DFT (PBE) gives SnRbCsI6 (#216) a theoretical maximum gap around the Fermi energy of 1.939 eV and a theoretical occupied-unoccupied gap of 0.000 eV.
DFT (PBEsol) gives aluminum incorporated on the zinc sublattice (site 2 of 2) in Zn2GeSiN4 (#7) (Al doping level: 25%) a theoretical maximum gap around the Fermi energy of 2.436 eV and a theoretical occupied-unoccupied gap of 0.000 eV.
hybrid DFT (HSE06) gives zirconium incorporated on the vanadium sublattice in V2MnK2O7 (#113) (1 out of 4) (remark: doubtful) a theoretical maximum gap around the Fermi energy of 1.649 eV.
HSE06@PBE gives aluminum incorporated on the beryllium sublattice in BeBr2 (#152) (1 out of 9) a theoretical maximum gap around the Fermi energy of 2.697 eV, a theoretical occupied-unoccupied gap of 1.234 eV, a cell spin magnetic moment of 1 μB and a maximum atom-resolved spin moment of 0.251 μB.
hybrid DFT (HSE06) predicts that iron incorporated on the zinc sublattice (site 1 of 3) in ordered Mg0.25Zn0.75O (#156) (1 out of 12) (remark: doubtful) has a theoretical maximum gap around the Fermi energy of 1.591 eV. As measured, Mg0.25Zn0.75O (alloy, P63mc) has a band gap of 3.83 eV (film, optical absorption).
DFT (PBE) gives Ti substituting for Sc in orthorhombic LaScO3 (Pnma) (25% Ti) a theoretical maximum gap around the Fermi energy of 3.174 eV and a theoretical occupied-unoccupied gap of 0.048 eV. Experimentally, undoped LaScO3 (Pnma) has a band gap of 6.0 eV (onset of optical conductivity).
HSE06@PBE gives lithium incorporated on the sodium sublattice in CaNa2OF2 (#123) (1 out of 8) a theoretical maximum gap around the Fermi energy of 3.816 eV and a theoretical occupied-unoccupied gap of 3.816 eV.
DFT (PBE) gives carbon incorporated on the nitrogen sublattice (next to 3 Al and 1 Sc) in Al4ScYN6 (#8) (1 out of 18) a theoretical maximum gap around the Fermi energy of 1.672 eV and a theoretical occupied-unoccupied gap of 0.513 eV.
HSE03 predicts that a neutral indium-on-bismuth antisite in InBiO3 (#155) (supercell of 30 atoms) has a theoretical maximum gap around the Fermi energy of 2.415 eV and a theoretical occupied-unoccupied gap of 2.415 eV.
HSEsol gives TaAlO4 (#12) a theoretical maximum gap around the Fermi energy of 5.719 eV and a theoretical occupied-unoccupied gap of 5.719 eV.
DFT (r2SCAN) predicts that a neutral oxygen vacancy (site 1 of 3) in Zn2MgO3 (#44) (+1% equibiaxial strain in (100) ∥ cubic {110}, supercell size: 30 atoms) has a theoretical maximum gap around the Fermi energy of 2.643 eV and a theoretical occupied-unoccupied gap of 2.643 eV. Measurements on Zn2MgO3 (alloy, P63mc) find a band gap of 3.99 eV (film, optical transmission).
DFT-LDA gives ordered Sn0.2Ge0.1Si0.7 (#8) a theoretical maximum gap around the Fermi energy of 0.304 eV and a theoretical occupied-unoccupied gap of 0.304 eV.
r²SCAN+rVV10 predicts that WMoS2Se2 (P-6m2) has a theoretical maximum gap around the Fermi energy of 0.919 eV and a theoretical occupied-unoccupied gap of 0.919 eV. In the lab, WMoS2Se2 (alloy, P63/mmc) shows an optical gap of 1.74 eV (nanostructure, UV-Vis absorbance).
r²SCANh predicts that gold incorporated on the cadmium sublattice in wurtzite CdS (1 out of 18) has a theoretical maximum gap around the Fermi energy of 1.253 eV, a theoretical occupied-unoccupied gap of 0.413 eV, a cell spin magnetic moment of 1 μB and a maximum atom-resolved spin moment of 0.264 μB. Measurements on undoped CdS (wurtzite, P63mc) find a band gap of 2.42 eV (at Γ).
GFN1-xTB (tight binding) gives a neutral silicon vacancy (site 3 of 3) in ordered Ge0.625Si0.375 (#160) (supercell of 32 atoms) a theoretical maximum gap around the Fermi energy of 0.211 eV and a theoretical occupied-unoccupied gap of 0.000 eV.
HSEsol predicts that MoSeTe (#187) has a theoretical maximum gap around the Fermi energy of 0.996 eV and a theoretical occupied-unoccupied gap of 0.996 eV.
TPSS predicts that a neutral cadmium vacancy (site 4 of 4) in ordered CdSe0.25Te0.75 (#156) (supercell of 32 atoms) has a theoretical maximum gap around the Fermi energy of 0.642 eV and a theoretical occupied-unoccupied gap of 0.000 eV.
r²SCAN0 gives Ti2ZrPb3O9 (#99) a theoretical maximum gap around the Fermi energy of 4.179 eV and a theoretical occupied-unoccupied gap of 4.179 eV.
PBEsol0 predicts that bismuth incorporated on the sulfur sublattice (site 4 of 8) in ordered Cd0.25Zn0.75S (#156) (Bi doping level: 4.17%) (remark: doubtful: a missing or small moment may come from starting with too little spin, or none) has a theoretical maximum gap around the Fermi energy of 1.237 eV, a theoretical occupied-unoccupied gap of 0.000 eV, a cell spin magnetic moment of 0.000 μB and a maximum atom-resolved spin moment of 0.000 μB. In the lab, Cd0.25Zn0.75S (alloy, P63mc) shows a band gap of 3.2 eV (film, optical absorption).
MS2 gives a neutral oxygen vacancy (site 4 of 5) in SnTiPb2O6 (#38) (supercell of 30 atoms) a theoretical maximum gap around the Fermi energy of 1.884 eV and a theoretical occupied-unoccupied gap of 1.884 eV.
HSE06@PBE gives ordered In0.75Ga0.25P (#215) a theoretical maximum gap around the Fermi energy of 1.284 eV and a theoretical occupied-unoccupied gap of 1.284 eV. Measurements on In0.75Ga0.25P (P63mc) find a band gap of 1.6 eV (nanostructure, 10 K, photoluminescence assigned to band-to-band emission).
AM05 predicts that 3C-SiC (#216) has a theoretical maximum gap around the Fermi energy of 1.213 eV and a theoretical occupied-unoccupied gap of 1.213 eV. When SiC (F-43m) is measured, the band gap is 2.2 eV (β (cubic, diamond-type)).
DFT (PBE) predicts that N substituting for O (site 6 of 6) in MgZnO2 (P3m1) (1 in 18) (remark: doubtful: the moment doesn't fit the electron count, so bands are partly filled on this k-mesh) has a theoretical maximum gap around the Fermi energy of 1.233 eV and a theoretical occupied-unoccupied gap of 0.000 eV. Experiment gives MgZnO2 (alloy, P63mc) a band gap of 4.5 eV (film).
hybrid DFT (HSE06) gives cesium incorporated on the potassium sublattice in NaK2Cl3 (#164) (1 out of 8) a theoretical maximum gap around the Fermi energy of 6.428 eV and a theoretical occupied-unoccupied gap of 6.428 eV.